Computed values

r²SCAN+rVV10 run on Na₄HgSe₃ (space group Cc) (remark: with most of the surface rearranged) finished: equilibrium crystal shape (ECS) elongation = 1.03
r2SCAN run on Al₁₅Si₈SbSe₈ (space group C2), temperature: 300, carriers: holes, doping: 19 finished: μ_h (AMSET, 300 K, second-best axis) = 24 cm2/V·s, polar optical phonon (POP) fraction of intrinsic hole scattering at 300 K = 81 %, polar optical phonon scattering rate of holes in the pure crystal at 300 K = 37.7 per ps, AMSET carrier mobility at a p-type doping level of 10¹⁹ cm⁻³ and T = 300 K = 29 cm2/V·s, hole conductivity σ_p from AMSET (10¹⁹ holes/cm³, 300 K) = 47 S/cm, (S²σ)_max for hole doping along the highest-PF axis (AMSET, T = 300 K) = 15.3 μW/(cm K²)
r2SCAN run on Pd₅Zn₂P (space group Pbam) finished: enthalpy of formation = -0.5 eV per atom
r2SCAN run on BiIrO₄ (space group P2₁/c) finished: V/N = 13 A^3/atom
r2SCAN run on Tl₂SnSeS₂(301̄) slab (space group C2/m) finished: surface energy σ = 0.2 J m-2
r2SCAN run on Au₄Sb₂O₅(101) slab (space group Pnna) finished: surface energy σ = 0.3 J m-2
the study of a defect in HSE06 (with r²SCAN's lattice and size correction) run on cubic Zn₂Ti₃O₈, C interstitial (Cᵢ) finished: donor ionisation energy E_C − E_D calculated with HSE06 = 0.90 eV, HSE06 acceptor ionisation energy of the defect, measured from the top of the valence band = 3.59 eV, HSE06 trap depth of the deepest defect level, relative to the nearest band edge = 1.04 eV
r2SCAN run on Sc₄In₂C (space group I4/mmm) finished: mass per unit volume = 4.65 g cm⁻³, cohesive energy (E_coh) = 4.62 eV per atom, N(E_F) = 0.639 per eV per atom
r2SCAN run on Hf₂Si (space group I4/mcm) finished: enthalpy of formation = -0.8 eV per atom [observed: formation enthalpy = -190 kJ/mol (298 K)]
r²SCAN+rVV10 run on Y₄As₂O(101) slab (space group I4/mmm) finished: electron work function = 3.0 eV
r2SCAN run on Sr2Sc2Ge2O (space group I4/mmm) finished: mass per unit volume = 4.48 g cm⁻³, signed distance to the hull of all other phases (positive above) = -78 meV atom⁻¹, cohesive energy (E_coh) = 4.77 eV per atom, N(E_F) = 0.05 per eV per atom
r2SCAN run on YRh₃ (space group P6₃/mmc) finished: V/N = 17 A^3/atom
HSE06 run on Cu₂MgGeSe₄ (space group I4̄2m) finished: V/N = 23 A^3/atom
r2SCAN run on V₁₀Ge₃Si₃ (space group Fmm2) finished: equilibrium crystal shape (ECS) elongation = 1.06, Wulff shape flatness = 1.12, percentage area of the main crystallographic form in the equilibrium habit = 28 %, weighted surface energy of the Wulff shape = 2.116 J m-2, formation energy of a 5 nm nanoparticle = -0.281 eV per atom, sphericity of the equilibrium crystal shape = 0.97
r²SCAN+rVV10 run on Zr₃PbC(011) slab (space group Cmcm) finished: electron work function = 3.7 eV
r2SCAN run on Ni₃B (space group Pnma), treated as non-magnetic finished: V/N = 9 A^3/atom [observed: Ni3B (Pnma): volume = 9.48 Å³/atom (293 K, diffraction)]
r2SCAN run on CaS3O10 (space group P21/c) finished: V/N = 14 A^3/atom
r2SCAN run on Pt2CuAl (space group P4/mmm), (101) surface finished: surface energy σ = 2.0 J m-2
r²SCAN+rVV10 run on Ca3Pd2 (space group R-3), (11-20) surface finished: surface energy σ = 0.8 J m-2
r2SCAN run on Ni₃Zn(112) slab (space group I4/mmm) finished: electron work function = 4.9 eV
r2SCAN run on RbAg₃Al₂ (space group Cmcm), S interstitial (Sᵢ) (remark: in a cell of 24 atoms) finished: binding energy of an extra sulfur atom to the host lattice = 1.13 eV, lattice volume expansion due to a single sulfur interstitial = 26.3 Å3
r2SCAN run on Sc4As2O (space group I4/mmm) finished: B_0 = 107 GPa
r²SCAN+rVV10 run on TiMoTc₂ (space group Fm3̄m) finished: net magnetization = 0.0 Bohr magnetons per atom
r2SCAN run on HfTa₂Si₆ (space group C222) finished: net magnetization = 0.0 Bohr magnetons per atom
r2SCAN run on PdCr₂O₆ (space group Pnnm), neutral O monovacancy (V_O), O-rich finished: defect formation energy = 1.9 eV
r²SCAN+rVV10 run on Hg₈Cd₁₅TcSe₁₆S₈ (space group P1) finished: maximum magnetic moment on an individual atom = 3.15 Bohr magnetons, saturation magnetisation μ_0M_s = 0.00 T, energy advantage of parallel spin alignment over the best alternative arrangement = -7 meV per magnetic atom
r2SCAN run on CaYCuAs2 (space group P63mc), (10-14) surface finished: surface energy σ = 1.1 J m-2
r²SCAN+rVV10 run on ZnAl2Se4 (space group I-4) finished: G-modulus = 28 GPa, elastic modulus = 71 GPa
RPBE run on Ba7Ir6O19 (space group C2/m), (001) surface finished: adsorption energy of atomic oxygen at the GGA-RPBE level = 2.47 eV
r²SCAN+rVV10 run on ThB₁₂(210) slab (space group Fm3̄m) finished: surface energy σ = 3.2 J m-2
HSE06 run on ScInN₂ (space group Pna2₁) finished: calculated E_g = 3.1 eV
r2SCAN run on Ti₅TaN₆ (space group C2/m) finished: net magnetization = 0.0 Bohr magnetons per atom